## Ca2AuScO4 [P4/mmm]
RPBE results
density of states within about 0.2 eV of the Fermi level: 0.271 states/eV per atom

## PdNiSi2 [Pmn2_1], +5.4% shear, axes [001] and [100]
PBE results
density of states within about 0.2 eV of the Fermi level: 0.321 states/eV per atom
energy relative to the unstrained cell: 10.97 meV/atom
shear stress: 4.706 GPa

## Mn2CoPdSb2 [R3m]
PBE results
density of states within about 0.2 eV of the Fermi level: 0.456 states/eV per atom
spin polarisation near the Fermi level: 44.77 %
largest spin moment on one atom: 3.572 μB

## Fe4CdB4Pb [Cmmm]
r2SCAN results
density of states within about 0.2 eV of the Fermi level: 0.611 states/eV per atom
spin polarisation near the Fermi level: -42.58 %
largest spin moment on one atom: 1.826 μB

## TaMoS4, sheet, +4.5% biaxial strain in its plane
r2SCAN results
density of states within about 0.2 eV of the Fermi level: 0.348 states/eV per atom

## HfSi [Cmmm]
PBEsol results
density of states within about 0.2 eV of the Fermi level: 0.407 states/eV per atom

## Co3Rh [P-6m2]
WC results
density of states within about 0.2 eV of the Fermi level: 1.063 states/eV per atom
mean Fermi velocity: 3.042 10⁵ m/s
spin polarisation near the Fermi level: -26.48 %
largest spin moment on one atom: 1.714 μB

## BiI [F-43m]
PBE+D3(BJ) results
density of states within about 0.2 eV of the Fermi level: 1.212 states/eV per atom
mean Fermi velocity: 3.579 10⁵ m/s
energy relative to the C2/m (form 1) structure: 931.2 meV/atom

## L10 NiFe [P4/mmm], +1.5% uniaxial strain along [001], other dimensions held
revPBE results
density of states within about 0.2 eV of the Fermi level: 0.635 states/eV per atom
mean Fermi velocity: 4.600 10⁵ m/s
spin polarisation near the Fermi level: -45.65 %
largest spin moment on one atom: 2.679 μB
measured: unstrained NiFe (alloy, Fm-3m): ordered moment = 2.6 μB (for Fe, neutron diffuse scattering)

## Li2PdAu [Fm-3m]
PBE results
density of states within about 0.2 eV of the Fermi level: 0.248 states/eV per atom
mean Fermi velocity: 9.720 10⁵ m/s

## IrCo4Ni2 [Cm], +5.4% shear, axes [100] and [010]
LDA results
density of states within about 0.2 eV of the Fermi level: 1.372 states/eV per atom
spin polarisation near the Fermi level: -26.80 %
largest spin moment on one atom: 1.552 μB
energy relative to the unstrained cell: 10.22 meV/atom
shear stress: 5.652 GPa

## Rb2Sn2H5Br [P4/mmm], fixed Rb2Pb2H5Br cell
r2SCAN results
remark: doubtful
density of states within about 0.2 eV of the Fermi level: 0.051 states/eV per atom

## WMo6 [R-3], (0001) plane strained biaxially by -2%
PBEsol results
density of states within about 0.2 eV of the Fermi level: 0.591 states/eV per atom
energy relative to the unstrained cell: 17.12 meV/atom
mean in-plane stress, positive in tension: -8.934 GPa

## Ga4Sb3P [P-43m]
PBEsol results
remark: doubtful
density of states within about 0.2 eV of the Fermi level: 0.037 states/eV per atom

## TiWO5 [Pm]
RPBE results
density of states within about 0.2 eV of the Fermi level: 0.078 states/eV per atom

## tetragonal perovskite SrRuO3 [I4/mcm]
PBE results
density of states within about 0.2 eV of the Fermi level: 0.437 states/eV per atom
spin polarisation near the Fermi level: -36.01 %
largest spin moment on one atom: 1.316 μB
measured: SrRuO3 (Pnma): ordered moment = 1.4 μB (for Ru, neutron powder diffraction)

## alpha-Sn [Fd-3m], +1.5% biaxial strain in (001), no Poisson relaxation
PBEsol results
density of states within about 0.2 eV of the Fermi level: 0.087 states/eV per atom
energy relative to the unstrained cell: 4.272 meV/atom
mean in-plane stress, positive in tension: 1.266 GPa

## HfZrN2 [P-6m2], +3.6% uniaxial strain along [0001], other dimensions held
vdW-DF-C09 results
density of states within about 0.2 eV of the Fermi level: 0.326 states/eV per atom
energy relative to the unstrained cell: 25.81 meV/atom
uniaxial stress, positive in tension: 18.25 GPa

## TaMoP2Cl2 [P-6m2], at p = 2 GPa
vdW-DF results
density of states within about 0.2 eV of the Fermi level: 0.704 states/eV per atom

## rock-salt LaSb [Fm-3m], +1% biaxial strain in the (001) plane
PBE results
remark: doubtful
density of states within about 0.2 eV of the Fermi level: 0.129 states/eV per atom

## Co2NiSi6 [Immm], +0.5% [001] uniaxial strain
PBEsol results
density of states within about 0.2 eV of the Fermi level: 0.234 states/eV per atom
energy relative to the unstrained cell: 0.225 meV/atom
uniaxial stress, positive in tension: 1.175 GPa

## rock-salt ZrAs
PBEsol results
density of states within about 0.2 eV of the Fermi level: 0.493 states/eV per atom
mean Fermi velocity: 7.401 10⁵ m/s
shear modulus (Hill average): 67.46 GPa
Young's modulus (Hill average): 172.5 GPa
elastic constant C11: 331.7 GPa
elastic constant C12: 28.77 GPa

## TaGe [F-43m]
PBEsol results
density of states within about 0.2 eV of the Fermi level: 0.818 states/eV per atom
mean Fermi velocity: 3.876 10⁵ m/s

## CuPbSTe [R3m]
r2SCAN+rVV10 results
density of states within about 0.2 eV of the Fermi level: 0.576 states/eV per atom
mean Fermi velocity: 6.378 10⁵ m/s

## Ge2SiC [P-4m2], (001) plane strained biaxially by +2%
revPBE+D3(BJ) results
density of states within about 0.2 eV of the Fermi level: 0.041 states/eV per atom
energy relative to the unstrained cell: 7.851 meV/atom
mean in-plane stress, positive in tension: 3.758 GPa

## Ga2S2Te [I4/mmm], fixed In2S2Te cell
PBE results
density of states within about 0.2 eV of the Fermi level: 0.938 states/eV per atom

## hcp Hf [P63/mmc]
PBE results
density of states within about 0.2 eV of the Fermi level: 0.797 states/eV per atom
shear modulus (Hill average): 55.09 GPa
Young's modulus (Hill average): 141.3 GPa
elastic constant C11: 179.9 GPa
elastic constant C12: 72.84 GPa
elastic constant C13: 68.61 GPa
measured: shear modulus = 54.2 GPa (hcp, 293 K), Young's modulus = 138 GPa (hexagonal, 298 K), C11 = 185.9 GPa (hcp, single crystal, 173 K, contains 4.1 mass% Zr), C12 = 77.2 GPa (α, hcp, single crystal, 298 K, adiabatic), C13 = 66.1 GPa (α, hcp, single crystal, 298 K, adiabatic)

## Pb3HgVP4 [P-43m], at p = 2 GPa
PBE results
remark: doubtful
density of states within about 0.2 eV of the Fermi level: 0.464 states/eV per atom

## PbCaTa2O6 [P4/mmm], at p = 8 GPa
r2SCAN results
density of states within about 0.2 eV of the Fermi level: 0.366 states/eV per atom

## AgCu2Al3 [Fmm2], +1.6% biaxial strain in the (001) plane
r2SCAN results
density of states within about 0.2 eV of the Fermi level: 0.279 states/eV per atom
energy relative to the unstrained cell: 3.244 meV/atom
mean in-plane stress, positive in tension: 2.339 GPa

## InSb [Immm]
r2SCAN results
density of states within about 0.2 eV of the Fermi level: 0.367 states/eV per atom
mean Fermi velocity: 13.21 10⁵ m/s

## HfZrTi2N4 [Pmmm], (010) plane strained biaxially by +0.8%
PW91 results
density of states within about 0.2 eV of the Fermi level: 0.424 states/eV per atom